First-principles data

## BeZnS2 (space group No. 115), +1% [100] uniaxial strain
PBE results
mh* (harmonic average over directions): 0.451 m0
strain energy Es: 0.599 meV/atom
uniaxial stress (tension positive): 1.176 GPa

## fluorite CeO2
r2SCAN results
mh* (harmonic average over directions): 1.397 m0

## KYTe2 (space group No. 166), lattice fixed to that of KLaTe2
LDA results
mh* (harmonic average over directions): 0.328 m0

## OsAs2 (space group Pnnm), on the lattice of FeAs2
rSCAN results
mh* (harmonic average over directions): 1.199 m0

## wurtzite MgS
PBE+D3(BJ) results
mh* (harmonic average over directions): 0.669 m0

## rock-salt BaTe (space group Fm-3m), +2% biaxial strain in the (001) plane, other dimensions held
r2SCAN results
mh* (harmonic average over directions): 0.447 m0
strain energy Es: 8.094 meV/atom
average in-plane stress (tensile positive): 1.441 GPa

## B3N2P (space group I-4m2)
PBE results
remark: doubtful
mh* (harmonic average over directions): 0.281 m0

## wurtzite CdSe, under 3 GPa pressure
revPBE results
mh* (harmonic average over directions): 0.214 m0
observed: CdSe (P63mc) at ambient pressure: hole mass = 0.6 m_e (density-of-states)

## NaN3 (space group No. 166), +1% [11-20] uniaxial strain
r2SCAN results
remark: doubtful: the cell may not be fully relaxed
mh* (harmonic average over directions): 2.205 m0
strain energy Es: -0.047 meV/atom
uniaxial stress (tension positive): 0.254 GPa

## LiYTe2 (space group No. 166)
LDA results
mh* (harmonic average over directions): 0.435 m0
arithmetic mean of the Voigt and Reuss shear moduli: 23.70 GPa
VRH-averaged elastic modulus E: 59.32 GPa
stiffness matrix element C11: 79.53 GPa
stiffness matrix element C12: 22.47 GPa

## cubic BAs, biaxially strained by +2.4% in the (111) plane
PBEsol results
mh* (harmonic average over directions): 0.246 m0
strain energy Es: 16.48 meV/atom
average in-plane stress (tensile positive): 8.044 GPa

## AlB2N2P (space group No. 119), -1.2% [100] uniaxial strain
LDA results
mh* (harmonic average over directions): 0.357 m0
strain energy Es: 1.901 meV/atom
uniaxial stress (tension positive): -5.438 GPa

## Sr2ZnN2 (space group No. 139)
PBEsol results
remark: doubtful
mh* (harmonic average over directions): 0.740 m0

## GaBPSb (space group P3m1)
PBEsol results
mh* (harmonic average over directions): 0.235 m0
arithmetic mean of the Voigt and Reuss shear moduli: 65.49 GPa
VRH-averaged elastic modulus E: 158.8 GPa
stiffness matrix element C11: 193.2 GPa
stiffness matrix element C12: 48.93 GPa

## BAl2P2As (space group No. 119)
PBE results
mh* (harmonic average over directions): 0.288 m0

## InAlPSb (space group P3m1)
r2SCAN results
mh* (harmonic average over directions): 0.219 m0

## zircon-type LuVO4
PBEsol results
remark: doubtful
mh* (harmonic average over directions): 6.748 m0

## CaMg2Sb2 (space group No. 164), biaxially strained by -1.5% in the (0001) plane
PBEsol results
mh* (harmonic average over directions): 0.224 m0
strain energy Es: 3.988 meV/atom
average in-plane stress (tensile positive): -1.542 GPa

## ordered Mg0.5Hg0.5S (space group No. 115)
PBEsol results
mh* (harmonic average over directions): 0.342 m0
arithmetic mean of the Voigt and Reuss shear moduli: 16.69 GPa
VRH-averaged elastic modulus E: 45.74 GPa
stiffness matrix element C11: 90.07 GPa
stiffness matrix element C12: 38.80 GPa

## CaZn2As2 (space group No. 164)
WC results
mh* (harmonic average over directions): 0.139 m0

## AlBPSb (space group No. 156), under 3 GPa pressure
PBEsol+D3(BJ) results
mh* (harmonic average over directions): 0.287 m0

## MgZnSSe (space group Pmm2), +2.4% biaxial strain in the (010) plane, other dimensions held
PBE results
mh* (harmonic average over directions): 0.400 m0
strain energy Es: 9.783 meV/atom
average in-plane stress (tensile positive): 2.817 GPa

## GaAlN2 (space group P3m1)
r2SCAN results
mh* (harmonic average over directions): 0.683 m0

## Rb2SiF6 (space group No. 225), lattice fixed to that of K2SiF6
PBE results
remark: doubtful
mh* (harmonic average over directions): 7.241 m0

## ordered Sc0.5Al0.5N (space group No. 156), lattice fixed to that of GaAlN2
GLLB-SC results
mh* (harmonic average over directions): 2.443 m0

## hexagonal La2O2S (space group No. 164), biaxially strained by +1.5% in the (0001) plane
PBE results
mh* (harmonic average over directions): 1.848 m0

## NaCl-type CaS, +1% [001] uniaxial strain
PBE+D4 results
mh* (harmonic average over directions): 0.496 m0
strain energy Es: 0.820 meV/atom
uniaxial stress (tension positive): 1.234 GPa

## GaAs, under 6 GPa pressure
PBE results
mh* (harmonic average over directions): 0.100 m0
observed: GaAs (F-43m) at ambient pressure: hole mass = 0.45 m_e (valence band mass)

## SnZnS2 (space group No. 115)
r2SCAN results
remark: doubtful: the gap is so narrow that the bands may be inverted
mh* (harmonic average over directions): 0.400 m0

## α-B (space group No. 166)
PBEsol results
mh* (harmonic average over directions): 0.278 m0
observed: B (β-rhombohedral, R-3m): hole mass = 1.8 m_e

## α-quartz SiO2 (space group P3121), +1% biaxial strain in the (0001) plane
PBE+D3(BJ) results
remark: doubtful
mh* (harmonic average over directions): 3.360 m0

## wurtzite ZnS (space group P63mc), -3% uniaxial strain along [0001], other dimensions held
vdW-DF results
mh* (harmonic average over directions): 0.429 m0
strain energy Es: 6.545 meV/atom
uniaxial stress (tension positive): -3.453 GPa
observed: unstrained ZnS (P63mc): hole mass = 0.49 m_e (in the basal plane, top)